First-principles data

When HgBa2CuO4 (P4/mmm) is measured, a = 3.878, c = 9.507 Å. With DFT-r2SCAN, we obtain for HgBa2CuO4 (space group P4/mmm) a lattice constant a of 3.881 Å and a lattice constant c of 9.661 Å. With DFT (LDA), we obtain for an Au-for-Mg substitution (Au_Mg) in periclase (magnesium monoxide) (Au doping level: 3.7%) a net spin moment of the cell of 1 μB and a largest spin moment on one atom of 0.456 μB. With PET-OMat-S (machine-learned potential), we obtain for a (11-20) slab of WSiC2 (space group R3m) (7.8 Å thick) a surface energy of 1.93 J/m². With DFT-r2SCAN, we obtain for a (001) slab of orthorhombic NiTiSi (7.0 Å thick) a density of states within about 0.2 eV of the Fermi level of 0.936 states/eV per atom. With DFT-PBE, we obtain for a (110) slab of β-nickel monoaluminide (12.1 Å thick) (remark: doubtful: it includes the strain energy of another functional's geometry) a surface energy of 1.54 J/m². Calculations on a two-dimensional structure of Sn2TiSe6 (space group C2/m) (2-layer) with PBE+D3(BJ) yield a computed band gap of 0.00 eV. Calculations on a Ge-for-As substitution (Ge_As) in trisilver arsenate (space group P-43n) (substitution level 1/4) with DFT-PBE yield a lattice constant a of 6.202 Å, a mean distance from the doped site to its 4 nearest neighbours of 1.794 Å and a change in volume per atom of -1.405 %. With PET-OMAD-S (machine-learned potential), we obtain for neutral Se on the S site (Se_S) in Pb2SSe (space group R-3m) (28-atom simulation cell, with respect to the elemental phases) a formation energy of 0.06 eV. Calculations on a (010) slab of Ni2GeSi (space group Pmn21) (5.3 Å thick) with DFT-PBE yield a work function of 4.67 eV. With PBE+D3(BJ), we obtain for a two-dimensional structure of Ga2TeSe (space group Cm) (3-layer) (remark: doubtful) an ionization energy of 4.50 eV. Calculations on a (010) slab of AlSc4N5 (space group Immm) (8.9 Å thick) with DFT-r2SCAN yield a surface energy of 1.26 J/m². With SevenNet-l3i5 (machine-learned potential), we obtain for a neutral Ga vacancy (V_Ga) in AlGaInP3 (space group Cm) (36-atom simulation cell, with respect to the elemental phases) a formation energy of 3.44 eV. With DFT-r2SCAN, we obtain for a (11-20) slab of Zn3CdO4 (space group P3m1) (6.6 Å thick) (remark: doubtful: it includes the strain energy of another functional's geometry) a surface energy of 0.96 J/m². Calculations on Te substituting for Cl in orthorhombic CaCl2 (space group Pnnm) (1 in 16) with PBE+D3(BJ) yield a net spin moment of the cell of 1 μB and a largest spin moment on one atom of 0.851 μB. With MACE-MPA-0 (machine-learned potential), we obtain for CoGe2 (space group P-3m1) a formation energy of 0.06 eV per atom. Measurements on Ni (Fm-3m) find a mean surface energy of 1.9 J/m² (at high temperature, weighted wire creep). Calculations on a (111) slab of face-centered cubic nickel (5.9 Å thick) with DFT-PBE (remark: doubtful: it includes the strain energy of another functional's geometry) yield a surface energy of 1.90 J/m². Calculations on In2Al2P2AsSb (space group Pmm2) with DFT-PBEsol yield a bulk modulus of 64 GPa. With DFT-PBEsol, we obtain for HfSnGe2 (space group R3m) (remark: doubtful: the average over energy may be far from the value at the Fermi level itself, and can even change the other way) a density of states within about 0.4 eV of the Fermi level of 0.313 states/eV per atom. Calculations on a neutral O vacancy (V_O) (next to 4 Cd and 2 Zn) in ZnCdO2 (space group P4/mmm) (32-atom simulation cell, with respect to the elemental phases) with DFT (LDA) (remark: doubtful: it includes the strain energy of another functional's geometry) yield a formation energy of 3.09 eV. With LDA (VWN), we obtain for a two-dimensional structure of lanthanum tritelluride (space group Cmcm) (2-layer) (remark: doubtful) a density of states within about 0.2 eV of the Fermi level of 0.255 states/eV per atom. With DFT-PBE, we obtain for a two-dimensional structure of In8I5Cl3 (remark: doubtful) an electron affinity of 2.84 eV. With DFT-PBE, we obtain for MoIrO5 (space group Amm2) (biaxially strained by +1.2% in the ordered crystal's own (001) plane) a density of states within about 0.4 eV of the Fermi level of 0.316 states/eV per atom. Calculations on MoHfGaAlO8 (space group Cm) with DFT-PBEsol (remark: doubtful: the cell and its end members may not have kept one structure) yield an energy of mixing from Ga2HfMoO8 and Al2HfMoO8 in the Cm structure of 0.522 meV/atom. With PET-OMat-S (machine-learned potential), we obtain for Ni4WTi (space group C2/m) (remark: without LO-TO splitting) a highest zone-center phonon of 272 cm⁻¹. Calculations on a (100) slab of PdPtSi2 (space group Pmn21) (5.3 Å thick) with DFT-PBE yield a work function of 4.72 eV. Calculations on AlGa3As4 (space group Cm) with GFN1-xTB (tight binding) yield a volume of 23.4 Å³ per atom. With PET-OMAD-S (machine-learned potential), we obtain for a (0001) slab of Hf3Sb (space group P63/mmc) (10.3 Å thick) a surface energy of 1.39 J/m². Calculations on a Cr-for-La substitution (Cr_La) in LaKO2 (space group R-3m) (substitution level 1/7) with DFT-r2SCAN yield a computed widest gap near the Fermi level of 2.818 eV and a computed gap between filled and empty levels of 2.818 eV. With DFT (LDA), we obtain for a (110) slab of full-Heusler SnCo2Ti (6.4 Å thick) (remark: doubtful: it includes the strain energy of another functional's geometry) a surface energy of 1.96 J/m². In the lab, Mg0.25Zn0.75O (alloy, wurtzite, P63mc) shows a band gap of 3.8 eV (film, 300 K, optical absorption). With HSE06@PBE, we obtain for neutral interstitial Mg (Mg_i) in Zn3MgO4 (space group P3m1) ((0001)-oriented, in-plane biaxial strain of -2%, supercell size 32 atoms) a computed widest gap near the Fermi level of 1.833 eV and a computed gap between filled and empty levels of 1.833 eV. With DFT-PBEsol, we obtain for NaLiNb2O6 (space group R3) a volume of 11.3 Å³ per atom. Calculations on a two-dimensional structure of Ga3Se2S (space group Cm) (1 ML) with PBE+D3(BJ) yield an ionization energy of 5.97 eV.